First-principles data

CoNiGeSi (space group P21/m), -1% biaxial strain in the (010) plane; PBE; density of states within about 0.2 eV of the Fermi energy: 0.353 states/eV per atom
tetragonal bismuth scandate (space group I4/mcm, No. 140); r²SCAN; m_e*: 0.32 m₀
monoclinic Sc3YB2N6 (space group Cm, No. 8), ε_biax = -3% in the (100) plane; PET-OMAD-S (machine-learned potential); strain energy: 16.04 meV atom⁻¹; average in-plane normal stress (+ tensile, − compressive): -6.122 GPa
Pt4S4Te3Se, two-dimensional (2D) nanosheet; LDA (remark: doubtful); conduction band minimum below the vacuum level: 4.12 eV
monoclinic SnGe4SiN8 (space group C2/m, No. 12); PBE; d_min(Sn–first shell): 2.103 angstrom; longest center-to-vertex distance in the Sn coordination polyhedron: 2.119 angstrom
cubic Ba2TiRuO6 (space group Fm-3m, No. 225); PBE; density of states within about 0.2 eV of the Fermi energy: 0.246 states/eV per atom; max. atomic spin moment m_s: 1.348 μB
rhombohedral FeLa2BiO6 (space group R-3, No. 148), +0.8% axial strain in the [1-100] direction; PBEsol; max. atomic spin moment m_s: 3.741 μB; strain energy: 0.387 meV atom⁻¹; uniaxial stress σ (positive in tension): 1.132 GPa
orthorhombic WTiO4 (space group Cmmm, No. 65), ε_biax = +3% in the (010) plane; PBE; density of states within about 0.2 eV of the Fermi energy: 0.688 states/eV per atom
rhombohedral InGaO3 (space group R-3, No. 148), ε_biax = -1.6% in the (0001) plane; HSE06@PBE; calculated E_gap: 3.45 eV; vs measured: unstrained InGaO3 (β-Ga2O3 type, C2/m): band gap = 3.3 eV (approximate)
rhombohedral SrTi2HfO6 (space group R32, No. 155); BLYP; calculated E_gap: 0.00 eV
WZ gallium(III) arsenide; Tersoff (force field); bulk modulus B_0: 74 GPa; vs measured: GaAs (F-43m): bulk modulus = 76 GPa (polycrystal, 298 K)
hexagonal indium monosulfide (space group P63/mmc, No. 194); rev-vdW-DF2; elastic stiffness c33: 38.64 GPa; elastic stiffness c44: 10.20 GPa; ν_H: 0.278
TaVSn2S6TeSe (space group P3m1), +0.8% biaxial strain in the (0001) plane; rVV10; a-axis length: 3.656 angstrom; lattice parameter c: 24.24 angstrom; calculated density: 5.138 g cm⁻³; average nearest-neighbour interatomic distance: 2.576 angstrom; d_min(S–first shell): 2.379 angstrom; longest center-to-vertex distance in the S coordination polyhedron: 2.605 angstrom
orthorhombic ordered Sn0.5Si0.5O2 (space group Cmmm, No. 65); r2SCAN+D3(BJ); directionally averaged hole effective mass (harmonic mean): 1.366 m₀
ordered GeSe0.5Te0.5, two-dimensional (2D) nanosheet, biaxial in-plane strain ε = +2%; HSE06@PBE; ionization energy: 4.63 eV
orthorhombic ordered Hf0.25Zr0.75O2 (space group Pmm2, No. 25); PET-OMat-S (machine-learned potential); average volume per atom: 11.5 A^3/atom
HfCoSi (space group F-43m); r²SCAN; density of states within about 0.2 eV of the Fermi energy: 0.863 states/eV per atom; mean Fermi velocity ⟨v_F⟩: 2.340 10⁵ m/s; electron spin polarization in an energy window around E_F: -72.12 %; max. atomic spin moment m_s: 0.665 μB
zinc telluride; PBEsol+D3(BJ); average volume per atom: 26.7 A^3/atom; vs measured: volume = 28.08 Å³/atom (diffraction)
monoclinic TaVO5 (space group Pm, No. 6), P = 20 GPa; r²SCAN; m_e*: 0.93 m₀
γ-gallium(II) selenide (space group R3m, No. 160), ε_biax = -2% in the (0001) plane; PBE+D3; m_e*: 0.13 m₀; vs measured: unstrained GaSe (phase not stated): electron mass = 0.3 m_e (along c, direct-gap conduction band minimum)
TaCr3Si4 (space group R3); MACE-MPA-0 (machine-learned potential); G_H: 86.57 GPa; E_VRH: 224.6 GPa; elastic stiffness c11: 279.6 GPa; elastic stiffness c12: 119.7 GPa; elastic stiffness c13: 130.0 GPa; elastic stiffness c33: 354.8 GPa
tetragonal Zr2GeSiO8 (space group P-4m2, No. 115), ε_biax = -1.5% in the (100) plane; rigid-ion Morse (force field); average volume per atom: 25.2 A^3/atom
tetragonal ordered Sc0.75Al0.25N (space group I4/mmm, No. 139); PBEsol (remark: doubtful); lowest zone-centre optic mode frequency (negative when imaginary): 91.75 cm-1
orthorhombic barium monosilicide (space group Cmcm, No. 63); PBE; average volume per atom: 31.9 A^3/atom; vs measured: volume = 30.97 Å³/atom (diffraction)